## Mg4AgAu3Sb4 in P-43m
LAK results
mean density of states in a window of roughly ±0.4 eV centred on EF: 0.104 states/eV per atom

## TiVRu2 in Fm-3m
DFT (LDA) results
remark: doubtful
mean density of states in a window of roughly ±0.4 eV centred on EF: 0.892 states/eV per atom

## Al2Ir in P4/mmm
PW91 results
mean density of states in a window of roughly ±0.4 eV centred on EF: 0.322 states/eV per atom

## bcc Au
DFT-PBE results
mean density of states in a window of roughly ±0.4 eV centred on EF: 0.304 states/eV per atom

## Y3CuAu2 in P-3m1, no. 164
DFT-PBEsol results
mean density of states in a window of roughly ±0.4 eV centred on EF: 0.686 states/eV per atom
Hill-averaged shear modulus GH: 35.14 GPa
aggregate Young's modulus Y (VRH): 93.30 GPa
highest Γ-point phonon frequency of the simulation cell: 148.6 1/cm
energy relative to the composition-weighted average of YCu and YAu in their Pm-3m forms: 0.019 meV atom⁻¹
ν_VRH: 0.328

## Mg4Ag3AuSb4 in P-43m, no. 215
DFT-PBEsol results
mean density of states in a window of roughly ±0.4 eV centred on EF: 0.152 states/eV per atom
Hill-averaged shear modulus GH: 22.06 GPa
aggregate Young's modulus Y (VRH): 59.87 GPa
highest Γ-point phonon frequency of the simulation cell: 213.5 1/cm
energy relative to the composition-weighted average of MgAgSb and MgAuSb in their F-43m forms: 0.816 meV atom⁻¹
ν_VRH: 0.357

## pyrite-type FeTe2
DFT-PBEsol results
remark: doubtful
mean density of states in a window of roughly ±0.4 eV centred on EF: 0.320 states/eV per atom

## K3Li in Fm-3m, no. 225
DFT-PBEsol results
mean density of states in a window of roughly ±0.4 eV centred on EF: 0.683 states/eV per atom
Hill-averaged shear modulus GH: 1.61 GPa
aggregate Young's modulus Y (VRH): 4.34 GPa
highest Γ-point phonon frequency of the simulation cell: 126.4 1/cm
enthalpy of mixing ΔH_mix with respect to pure Im-3m potassium and Im-3m lithium: 96.79 meV atom⁻¹
ν_VRH: 0.347

## AlB2-type TiB2 in P6/mmm
DFT-PBEsol results
mean density of states in a window of roughly ±0.4 eV centred on EF: 0.130 states/eV per atom
Hill-averaged shear modulus GH: 269.6 GPa
aggregate Young's modulus Y (VRH): 604.3 GPa
elastic stiffness c11: 676.0 GPa
elastic stiffness c12: 71.68 GPa
elastic stiffness c13: 110.5 GPa
experiment: shear modulus = 263 GPa, Young's modulus = 530 GPa (ceramic, 298 K, approximate, sonic velocity), C11 = 690 GPa (single crystal), C12 = 49 GPa (by resonant ultrasound spectroscopy, on a single crystal), C13 = 98.4 GPa (single crystal, 300 K, rectangular parallelepiped resonance)

## AlB2-type VB2
DFT-PBE results
mean density of states in a window of roughly ±0.4 eV centred on EF: 0.407 states/eV per atom

## Y2SeS in P4/mmm, no. 123
SCAN results
mean density of states in a window of roughly ±0.4 eV centred on EF: 0.422 states/eV per atom

## Ta in Im-3m, no. 229
DFT (LDA) results
mean density of states in a window of roughly ±0.4 eV centred on EF: 1.233 states/eV per atom

## BeZn2Cu3 in P-3m1, no. 164
LAK results
mean density of states in a window of roughly ±0.4 eV centred on EF: 0.238 states/eV per atom

## A15 Ta3Sb
MS2 results
mean density of states in a window of roughly ±0.4 eV centred on EF: 0.493 states/eV per atom

## LaCd in R-3m, no. 166
DFT-PBEsol results
mean density of states in a window of roughly ±0.4 eV centred on EF: 1.072 states/eV per atom
Hill-averaged shear modulus GH: 18.57 GPa
aggregate Young's modulus Y (VRH): 49.61 GPa
elastic stiffness c11: 88.85 GPa
elastic stiffness c12: 36.02 GPa
elastic stiffness c13: 26.15 GPa

## NaMg5 in P-62m, no. 189
DFT-PBEsol results
mean density of states in a window of roughly ±0.4 eV centred on EF: 0.418 states/eV per atom
highest Γ-point phonon frequency of the simulation cell: 239.1 1/cm

## HfZrC2 in P4/mmm, no. 123
rev-vdW-DF2 results
mean density of states in a window of roughly ±0.4 eV centred on EF: 0.147 states/eV per atom

## Al in Fm-3m, no. 225
DFT-PBEsol results
mean density of states in a window of roughly ±0.4 eV centred on EF: 0.418 states/eV per atom

## Zr2CN in P4/nmm, 2 + 2 superlattice
DFT-PBEsol results
mean density of states in a window of roughly ±0.4 eV centred on EF: 0.222 states/eV per atom

## B2 ScCu in Pm-3m
AM05 results
mean density of states in a window of roughly ±0.4 eV centred on EF: 0.813 states/eV per atom

## bcc In
DFT-PBEsol results
mean density of states in a window of roughly ±0.4 eV centred on EF: 0.456 states/eV per atom
elastic stiffness c11: 43.06 GPa
elastic stiffness c12: 43.23 GPa
elastic stiffness c44: 12.68 GPa
highest Γ-point phonon frequency of the simulation cell: 89.94 1/cm

## PdAuCu6 in Fm-3m
DFT-r2SCAN results
mean density of states in a window of roughly ±0.4 eV centred on EF: 0.248 states/eV per atom

## NbMo in Pm-3m, no. 221
DFT-PBEsol results
mean density of states in a window of roughly ±0.4 eV centred on EF: 0.662 states/eV per atom
Hill-averaged shear modulus GH: 89.93 GPa
aggregate Young's modulus Y (VRH): 239.2 GPa
highest Γ-point phonon frequency of the simulation cell: 259.0 1/cm
enthalpy of mixing ΔH_mix with respect to pure Im-3m molybdenum and Im-3m niobium: -126.2 meV atom⁻¹
ν_VRH: 0.330

## IrRhAl2 in P4/mmm, 1 + 1 superlattice
DFT-PBE results
mean density of states in a window of roughly ±0.4 eV centred on EF: 0.269 states/eV per atom

## NbV2B6 in R-3m, no. 166
DFT-PBEsol results
mean density of states in a window of roughly ±0.4 eV centred on EF: 0.434 states/eV per atom
Hill-averaged shear modulus GH: 234.0 GPa
aggregate Young's modulus Y (VRH): 555.9 GPa
highest Γ-point phonon frequency of the simulation cell: 927.0 1/cm
energy relative to the composition-weighted average of NbB2 and VB2 in their P6/mmm forms: 34.76 meV atom⁻¹
ν_VRH: 0.188

## Al2PN in P-4m2, no. 115
DFT (LDA) results
mean density of states in a window of roughly ±0.4 eV centred on EF: 0.145 states/eV per atom
Hill-averaged shear modulus GH: 60.85 GPa
aggregate Young's modulus Y (VRH): 157.8 GPa
highest Γ-point phonon frequency of the simulation cell: 546.2 1/cm
energy relative to the composition-weighted average of AlP and AlN in their F-43m forms: 283.7 meV atom⁻¹
ν_VRH: 0.297

## Nb in Im-3m
DFT-r2SCAN results
remark: doubtful
mean density of states in a window of roughly ±0.4 eV centred on EF: 1.364 states/eV per atom

## Nb2VB6 in R-3m, no. 166
DFT-PBEsol results
mean density of states in a window of roughly ±0.4 eV centred on EF: 0.393 states/eV per atom
Hill-averaged shear modulus GH: 223.2 GPa
aggregate Young's modulus Y (VRH): 536.0 GPa
highest Γ-point phonon frequency of the simulation cell: 870.1 1/cm
energy relative to the composition-weighted average of NbB2 and VB2 in their P6/mmm forms: 29.16 meV atom⁻¹
ν_VRH: 0.201

## MoAu3 in Fm-3m, no. 225
WC results
remark: not the ground state; doubtful
mean density of states in a window of roughly ±0.4 eV centred on EF: 0.974 states/eV per atom
spin polarisation in the vicinity of the Fermi level: 27.98 %

## Ir3Pd in Pm-3m, no. 221
DFT-PBEsol results
mean density of states in a window of roughly ±0.4 eV centred on EF: 1.416 states/eV per atom
Hill-averaged shear modulus GH: 161.1 GPa
aggregate Young's modulus Y (VRH): 417.2 GPa
highest Γ-point phonon frequency of the simulation cell: 216.8 1/cm
enthalpy of mixing ΔH_mix with respect to pure Fm-3m palladium and Fm-3m iridium: 171.6 meV atom⁻¹
ν_VRH: 0.295

## HfZrN2 in P4/mmm
DFT (LDA) results
mean density of states in a window of roughly ±0.4 eV centred on EF: 0.308 states/eV per atom
energy relative to the composition-weighted average of ZrN and HfN in their Fm-3m forms: 3.618 meV atom⁻¹

## pyrite-type OsTe2
revPBE results
remark: doubtful
mean density of states in a window of roughly ±0.4 eV centred on EF: 0.097 states/eV per atom